Calculated properties

## barite-type BaCrO<sub>4</sub>
revPBE+D3 results
shear modulus of a randomly oriented polycrystal: 9.58 GPa
isotropic modulus of elasticity E: 26.8 GPa
ν (polycrystalline): 0.401
elastic stiffness constant C<sub>11</sub>: 76.5 GPa
elastic stiffness constant C<sub>12</sub>: 38.6 GPa
elastic stiffness constant C<sub>13</sub>: 34.9 GPa

## rock-salt ZrC
DFT (PBEsol) results
shear modulus of a randomly oriented polycrystal: 171 GPa
isotropic modulus of elasticity E: 413 GPa
ν (polycrystalline): 0.210
elastic stiffness constant C<sub>11</sub>: 499 GPa
elastic stiffness constant C<sub>12</sub>: 106 GPa
elastic stiffness constant C<sub>13</sub>: 106 GPa
measured: shear modulus 166 GPa (polycrystal, 298 K), Young's modulus 407 GPa (cubic, polycrystal, 293 K), Poisson's ratio 0.196 (cubic, 293 K, polycrystal average from single-crystal data), C11 472 GPa (cubic, single crystal, 298 K), C12 98.7 GPa (cubic, single crystal, 298 K)

## zircon-type HoVO<sub>4</sub>
MS2 results
shear modulus of a randomly oriented polycrystal: 51.7 GPa
isotropic modulus of elasticity E: 139 GPa
ν (polycrystalline): 0.341
elastic stiffness constant C<sub>11</sub>: 252 GPa
elastic stiffness constant C<sub>12</sub>: 57.9 GPa
elastic stiffness constant C<sub>13</sub>: 97.6 GPa
measured: C11 246.4 GPa

## BiCuOSe (space group P4/nmm)
HSEsol results
shear modulus of a randomly oriented polycrystal: 42.2 GPa
isotropic modulus of elasticity E: 110 GPa
ν (polycrystalline): 0.307
elastic stiffness constant C<sub>11</sub>: 171 GPa
elastic stiffness constant C<sub>12</sub>: 74.7 GPa
elastic stiffness constant C<sub>13</sub>: 67.2 GPa
measured: Young's modulus 78.8 GPa (powder, 300 K), Poisson's ratio 0.25

## AlB2-type TiB<sub>2</sub> (space group P6/mmm, no. 191)
revPBE results
shear modulus of a randomly oriented polycrystal: 248 GPa
isotropic modulus of elasticity E: 557 GPa
ν (polycrystalline): 0.121
elastic stiffness constant C<sub>11</sub>: 631 GPa
elastic stiffness constant C<sub>12</sub>: 66.0 GPa
elastic stiffness constant C<sub>13</sub>: 99.9 GPa
measured: shear modulus 241 GPa (ceramic, ultrasonic velocity), Young's modulus 560 GPa (ceramic, >95% dense), Poisson's ratio 0.11 (AlB2 type), C11 660 GPa (single crystal, dynamic resonance), C12 48.98 GPa (single crystal, 300 K), C13 99 GPa (hexagonal)

## marshite (CuI)
DFT (LDA) results
shear modulus of a randomly oriented polycrystal: 18.6 GPa
isotropic modulus of elasticity E: 50.3 GPa
ν (polycrystalline): 0.352
elastic stiffness constant C<sub>11</sub>: 70.9 GPa
elastic stiffness constant C<sub>12</sub>: 49.3 GPa
elastic stiffness constant C<sub>13</sub>: 49.3 GPa
measured: C11 45.1 GPa (sphalerite), C12 30.7 GPa (sphalerite)

## fluorite-type BaF<sub>2</sub>
r²SCAN0 results
shear modulus of a randomly oriented polycrystal: 26.8 GPa
isotropic modulus of elasticity E: 70.4 GPa
ν (polycrystalline): 0.313
elastic stiffness constant C<sub>11</sub>: 97.1 GPa
elastic stiffness constant C<sub>12</sub>: 45.8 GPa
elastic stiffness constant C<sub>13</sub>: 45.8 GPa
measured: shear modulus 25.5 GPa (298 K, Hill average of single-crystal elastic constants, ultrasonic), Young's modulus 66.8 GPa (298 K, Hill average of single-crystal elastic constants), Poisson's ratio 0.309 (298 K, adiabatic, Hill average of single-crystal elastic constants, ultrasonic), C11 89.15 GPa (cubic, single crystal, 298 K), C12 40.3 GPa (fluorite, single crystal)

## CaWO<sub>4</sub> (space group I4<sub>1</sub>/a, no. 88)
PBE0 results
shear modulus of a randomly oriented polycrystal: 36.0 GPa
isotropic modulus of elasticity E: 93.6 GPa
ν (polycrystalline): 0.299
elastic stiffness constant C<sub>11</sub>: 142 GPa
elastic stiffness constant C<sub>12</sub>: 57.6 GPa
elastic stiffness constant C<sub>13</sub>: 44.9 GPa
measured: shear modulus 37.41 GPa (tetragonal, 293 K, Hill average of measured adiabatic single-crystal elastic constants), Young's modulus 96 GPa, Poisson's ratio 0.29, C11 141 GPa (scheelite, single crystal, 298 K), C12 62.6 GPa (tetragonal, single crystal, 298 K), C13 58.9 GPa (4.2 K, ultrasound velocities)

## Bi<sub>2</sub>Ge<sub>3</sub>O<sub>9</sub> (space group P6<sub>3</sub>/m, no. 176)
r²SCAN+D4 results
shear modulus of a randomly oriented polycrystal: 36.2 GPa
isotropic modulus of elasticity E: 89.0 GPa
ν (polycrystalline): 0.231
elastic stiffness constant C<sub>11</sub>: 116 GPa
elastic stiffness constant C<sub>12</sub>: 20.1 GPa
elastic stiffness constant C<sub>13</sub>: 35.1 GPa

## C15 TaV<sub>2</sub> (space group Fd-3m, no. 227)
DFT (r2SCAN) results
shear modulus of a randomly oriented polycrystal: 31.7 GPa
isotropic modulus of elasticity E: 90.5 GPa
elastic stiffness constant C<sub>11</sub>: 266 GPa
elastic stiffness constant C<sub>12</sub>: 177 GPa
elastic stiffness constant C<sub>13</sub>: 177 GPa
elastic stiffness constant C<sub>33</sub>: 266 GPa
measured: shear modulus 47.8 GPa (10 K, resonant ultrasound spectroscopy); TaV2 (alloy, Im-3m): Young's modulus 143.8 GPa (295 K, resonant ultrasound spectroscopy)

## rhombohedral LaAlO<sub>3</sub>
DFT (r2SCAN) results
shear modulus of a randomly oriented polycrystal: 112 GPa
isotropic modulus of elasticity E: 285 GPa
ν (polycrystalline): 0.265
elastic stiffness constant C<sub>11</sub>: 361 GPa
elastic stiffness constant C<sub>12</sub>: 140 GPa
elastic stiffness constant C<sub>13</sub>: 102 GPa
measured: C11 337 GPa (Brillouin scattering and ultrasound), C12 151 GPa (Brillouin scattering and ultrasound), C13 93 GPa (Brillouin scattering and ultrasound)

## rock-salt CeS
vdW-DF3-opt2 results
shear modulus of a randomly oriented polycrystal: 54.5 GPa
isotropic modulus of elasticity E: 137 GPa
ν (polycrystalline): 0.257
elastic stiffness constant C<sub>11</sub>: 259 GPa
elastic stiffness constant C<sub>12</sub>: 11.6 GPa
elastic stiffness constant C<sub>13</sub>: 11.6 GPa

## BaTiSi<sub>3</sub>O<sub>9</sub> (space group P-6c2, no. 188)
RPBE results
shear modulus of a randomly oriented polycrystal: 53.8 GPa
isotropic modulus of elasticity E: 137 GPa
ν (polycrystalline): 0.270
elastic stiffness constant C<sub>11</sub>: 165 GPa
elastic stiffness constant C<sub>12</sub>: 54.7 GPa
elastic stiffness constant C<sub>13</sub>: 65.7 GPa

## Ti5Si3 (space group P63/mcm)
DFT (PBE) results
shear modulus of a randomly oriented polycrystal: 94.0 GPa
isotropic modulus of elasticity E: 230 GPa
ν (polycrystalline): 0.225
elastic stiffness constant C<sub>11</sub>: 280 GPa
elastic stiffness constant C<sub>12</sub>: 111 GPa
elastic stiffness constant C<sub>13</sub>: 53.7 GPa
measured: shear modulus 96 GPa (single crystal, Hill average of elastic constants measured by resonance), Young's modulus 268 GPa (nanoindentation), Poisson's ratio 0.22 (hexagonal D88 (Mn5Si3 type), single crystal, derived from measured single-crystal elastic constants), C11 285 GPa (hexagonal Ti5Si3, 298 K), C12 106 GPa (single crystal, rectangular parallelepiped resonance), C13 53.4 GPa (single crystal, rectangular parallelepiped resonance)

## V<sub>2</sub>GeC (space group P6<sub>3</sub>/mmc, no. 194)
rVV10 results
shear modulus of a randomly oriented polycrystal: 96.3 GPa
isotropic modulus of elasticity E: 244 GPa
ν (polycrystalline): 0.265
elastic stiffness constant C<sub>11</sub>: 276 GPa
elastic stiffness constant C<sub>12</sub>: 113 GPa
elastic stiffness constant C<sub>13</sub>: 128 GPa

## Cr (space group Im-3m, no. 229)
rVV10 results
shear modulus of a randomly oriented polycrystal: 130 GPa
isotropic modulus of elasticity E: 323 GPa
ν (polycrystalline): 0.247
elastic stiffness constant C<sub>11</sub>: 457 GPa
elastic stiffness constant C<sub>12</sub>: 91.0 GPa
elastic stiffness constant C<sub>13</sub>: 91.0 GPa
measured: shear modulus 116 GPa, Young's modulus 279 GPa (300 K, bulk), Poisson's ratio 0.21 (293 K), C11 339.8 GPa (bcc, 298 K), C12 67.8 GPa (bcc, single crystal, 298 K, adiabatic)

## B1 RbCl
r²SCAN+rVV10 results
shear modulus of a randomly oriented polycrystal: 8.69 GPa
isotropic modulus of elasticity E: 22.6 GPa
ν (polycrystalline): 0.298
elastic stiffness constant C<sub>11</sub>: 46.5 GPa
elastic stiffness constant C<sub>12</sub>: 4.6 GPa
elastic stiffness constant C<sub>13</sub>: 4.6 GPa
measured: shear modulus 7.63 GPa (rock salt, 295 K, Hill average from single-crystal stiffnesses, ultrasonic pulse), Young's modulus 19.73 GPa (NaCl structure, polycrystal, 298 K, Voigt-Reuss-Hill average of single-crystal constants, from single-crystal elastic constants), Poisson's ratio 0.29 (cubic, polycrystal, 293 K), C11 36.1 GPa (cubic, 298 K), C12 6.2 GPa (rock salt, single crystal)

## γ-CuBr
SCAN results
shear modulus of a randomly oriented polycrystal: 12.3 GPa
isotropic modulus of elasticity E: 34.1 GPa
ν (polycrystalline): 0.387
elastic stiffness constant C<sub>11</sub>: 58.9 GPa
elastic stiffness constant C<sub>12</sub>: 45.9 GPa
elastic stiffness constant C<sub>13</sub>: 45.9 GPa
measured: C11 43.5 GPa, C12 34.9 GPa

## CuH (space group P6<sub>3</sub>mc, no. 186)
PBE0 results
shear modulus of a randomly oriented polycrystal: 38.5 GPa
isotropic modulus of elasticity E: 103 GPa
ν (polycrystalline): 0.335
elastic stiffness constant C<sub>11</sub>: 154 GPa
elastic stiffness constant C<sub>12</sub>: 80.5 GPa
elastic stiffness constant C<sub>13</sub>: 77.9 GPa

## fluorite CdF<sub>2</sub>
vdW-DF2 results
shear modulus of a randomly oriented polycrystal: 26.4 GPa
isotropic modulus of elasticity E: 72.4 GPa
ν (polycrystalline): 0.368
elastic stiffness constant C<sub>11</sub>: 157 GPa
elastic stiffness constant C<sub>12</sub>: 58.8 GPa
elastic stiffness constant C<sub>13</sub>: 58.8 GPa
measured: shear modulus 33 GPa, Poisson's ratio 0.358 (fluorite, 295 K, Hill average of single-crystal constants, ultrasonic pulse), C11 182.7 GPa, C12 68 GPa (fluorite, single crystal, 300 K, ultrasonic)

## rutile TiO<sub>2</sub> (space group P4<sub>2</sub>/mnm, no. 136)
DFT (r2SCAN) results
shear modulus of a randomly oriented polycrystal: 120 GPa
isotropic modulus of elasticity E: 307 GPa
ν (polycrystalline): 0.282
elastic stiffness constant C<sub>11</sub>: 291 GPa
elastic stiffness constant C<sub>12</sub>: 198 GPa
elastic stiffness constant C<sub>13</sub>: 165 GPa
measured: shear modulus 112.04 GPa (rutile, single crystal, 298 K, Hill average from single-crystal constants, ultrasonic pulse), Young's modulus 290 GPa (rutile), Poisson's ratio 0.28 (296 K, purity 99.6%, sample density 4.01 g/cm3), C11 273 GPa (rutile, single crystal, 293 K), C12 173.3 GPa (rutile, single crystal), C13 149 GPa (rutile, single crystal, 293 K)

## monoclinic LaPO<sub>4</sub>
B3LYP results
shear modulus of a randomly oriented polycrystal: 49.8 GPa
isotropic modulus of elasticity E: 129 GPa
ν (polycrystalline): 0.298
elastic stiffness constant C<sub>11</sub>: 229 GPa
elastic stiffness constant C<sub>12</sub>: 70.4 GPa
elastic stiffness constant C<sub>13</sub>: 69.3 GPa
measured: shear modulus 51 GPa (polycrystal), Young's modulus 133 GPa (monazite), Poisson's ratio 0.28 (monazite)

## andradite (Ca<sub>3</sub>Fe<sub>2</sub>Si<sub>3</sub>O<sub>12</sub>)
optB88-vdW results
shear modulus of a randomly oriented polycrystal: 79.4 GPa
isotropic modulus of elasticity E: 201 GPa
ν (polycrystalline): 0.267
elastic stiffness constant C<sub>11</sub>: 260 GPa
elastic stiffness constant C<sub>12</sub>: 86.6 GPa
elastic stiffness constant C<sub>13</sub>: 86.6 GPa
measured: shear modulus 90 GPa (andradite, garnet, single crystal, 298 K, 96 mol% andradite), C11 289 GPa (andradite, garnet, single crystal, 298 K, 96 mol% andradite), C12 92 GPa (andradite, garnet, single crystal, 298 K, 96 mol% andradite)

## γ-Ni<sub>2</sub>SiO<sub>4</sub>
DFT (LDA) results
shear modulus of a randomly oriented polycrystal: 95.3 GPa
isotropic modulus of elasticity E: 253 GPa
ν (polycrystalline): 0.327
elastic stiffness constant C<sub>11</sub>: 389 GPa
elastic stiffness constant C<sub>12</sub>: 171 GPa
elastic stiffness constant C<sub>13</sub>: 171 GPa
measured: shear modulus 106 GPa (spinel, single crystal, 298 K), C11 366 GPa (spinel, single crystal, 298 K), C12 155 GPa (spinel, single crystal, 298 K); Ni2SiO4 (olivine, Pnma): Poisson's ratio 0.29 (single crystal, 298 K, Hill average of single-crystal constants, Brillouin scattering)

## face-centered cubic Au
DFT (PBE) results
shear modulus of a randomly oriented polycrystal: 18.5 GPa
isotropic modulus of elasticity E: 53.2 GPa
ν (polycrystalline): 0.437
elastic stiffness constant C<sub>11</sub>: 155 GPa
elastic stiffness constant C<sub>12</sub>: 133 GPa
elastic stiffness constant C<sub>13</sub>: 133 GPa
measured: shear modulus 28.5 GPa (polycrystal, hard-drawn), Young's modulus 78.5 GPa (fcc), Poisson's ratio 0.44 (annealed), C11 186 GPa (fcc), C12 161 GPa (single crystal, 298 K)

## NaNO2 (space group Imm2)
r²SCAN+D3 results
shear modulus of a randomly oriented polycrystal: 13.3 GPa
isotropic modulus of elasticity E: 35.1 GPa
ν (polycrystalline): 0.321
elastic stiffness constant C<sub>11</sub>: 40.4 GPa
elastic stiffness constant C<sub>12</sub>: 27.9 GPa
elastic stiffness constant C<sub>13</sub>: 11.6 GPa

## Fe<sub>2</sub>As (space group P4/nmm, no. 129)
vdW-DF2 results
shear modulus of a randomly oriented polycrystal: 22.2 GPa
isotropic modulus of elasticity E: 60.3 GPa
ν (polycrystalline): 0.358
elastic stiffness constant C<sub>11</sub>: 111 GPa
elastic stiffness constant C<sub>12</sub>: 33.2 GPa
elastic stiffness constant C<sub>13</sub>: 56.2 GPa

## α-WB
optB88-vdW results
shear modulus of a randomly oriented polycrystal: 190 GPa
isotropic modulus of elasticity E: 480 GPa
ν (polycrystalline): 0.264
elastic stiffness constant C<sub>11</sub>: 542 GPa
elastic stiffness constant C<sub>12</sub>: 236 GPa
elastic stiffness constant C<sub>13</sub>: 235 GPa
measured: WB (β, orthorhombic Bf CrB-type, Cmcm): Young's modulus 608 GPa

## eulytite-type Bi<sub>4</sub>Ge<sub>3</sub>O<sub>12</sub>
DFT (PBEsol) results
shear modulus of a randomly oriented polycrystal: 43.1 GPa
isotropic modulus of elasticity E: 103 GPa
ν (polycrystalline): 0.194
elastic stiffness constant C<sub>11</sub>: 117 GPa
elastic stiffness constant C<sub>12</sub>: 25.4 GPa
elastic stiffness constant C<sub>13</sub>: 25.4 GPa
measured: C11 115.8 GPa (single crystal, 298 K), C12 27 GPa (single crystal, 298 K)

## Lu<sub>2</sub>O<sub>3</sub> (space group Ia-3, no. 206)
revPBE results
shear modulus of a randomly oriented polycrystal: 67.6 GPa
isotropic modulus of elasticity E: 175 GPa
ν (polycrystalline): 0.292
elastic stiffness constant C<sub>11</sub>: 219 GPa
elastic stiffness constant C<sub>12</sub>: 100 GPa
elastic stiffness constant C<sub>13</sub>: 100 GPa
measured: shear modulus 69.31 GPa (Mn2O3 type, polycrystal, 293 K, 96% dense, resonance), Young's modulus 204 GPa (powder, sonic resonance), Poisson's ratio 0.287 (293 K)

## rock-salt NaBr (space group Fm-3m)
OFR2 results
shear modulus of a randomly oriented polycrystal: 14.4 GPa
isotropic modulus of elasticity E: 36.2 GPa
ν (polycrystalline): 0.256
elastic stiffness constant C<sub>11</sub>: 53.3 GPa
elastic stiffness constant C<sub>12</sub>: 10.4 GPa
elastic stiffness constant C<sub>13</sub>: 10.4 GPa
measured: shear modulus 11.91 GPa (rock salt, 298 K, Hill average of single-crystal elastic constants, ultrasonic pulse), Young's modulus 29.26 GPa (NaCl structure, polycrystal, 298 K, Voigt-Reuss-Hill average of single-crystal constants, from single-crystal elastic constants), Poisson's ratio 0.26 (cubic, 293 K, polycrystal average from single-crystal data), C11 40 GPa (cubic, single crystal, 298 K), C12 9.9 GPa

## β-brass (CuZn) (space group Pm-3m, no. 221)
optB86b-vdW results
shear modulus of a randomly oriented polycrystal: 32.9 GPa
isotropic modulus of elasticity E: 90.7 GPa
ν (polycrystalline): 0.379
elastic stiffness constant C<sub>11</sub>: 132 GPa
elastic stiffness constant C<sub>12</sub>: 122 GPa
elastic stiffness constant C<sub>13</sub>: 122 GPa
measured: shear modulus 36.9 GPa (298 K, Hill average of single-crystal elastic constants, ultrasonic), Poisson's ratio 0.356 (298 K, adiabatic, Hill average of single-crystal elastic constants, ultrasonic), C11 129.1 GPa (experiment), C12 109.7 GPa (experiment); CuZn (bcc): Young's modulus 98.067 GPa (polycrystal)